DFT results

Na4MoWO8 (space group F-43m), -1.2% uniaxial strain along [110] by MACE-MPA-0 (machine-learned potential) → average volume per atom 14.1 Å³/atom
BaSnZr2O6 (space group Pmm2) by r²SCAN → average volume per atom 14.8 Å³/atom
GeSiO4 (space group Cmmm), +0.8% biaxial strain in the (001) plane by GGA-PBE → average volume per atom 9.0 Å³/atom
strontium tin oxide (space group P4/mbm) by MACE-MPA-0 (machine-learned potential) → average volume per atom 13.7 Å³/atom; vs experimental value: SrSnO3 (Pnma): volume = 13.07 Å³/atom (diffraction)
CsRbPb2Br6 (space group P4/mmm) by MACE-MPA-0+D3(BJ) (machine-learned potential) → average volume per atom 41.7 Å³/atom
Ti4PtSi3 (space group Pm), +1.5% uniaxial deformation along [001] by GGA-PBE → average volume per atom 15.8 Å³/atom
Y3NiAlS7 (space group P63), +1% biaxial strain in the (0001) plane by PET-OMat-S (machine-learned potential) → average volume per atom 20.6 Å³/atom
NbSnS4 (space group P-3m1) by PBE+D3(BJ) → average volume per atom 20.4 Å³/atom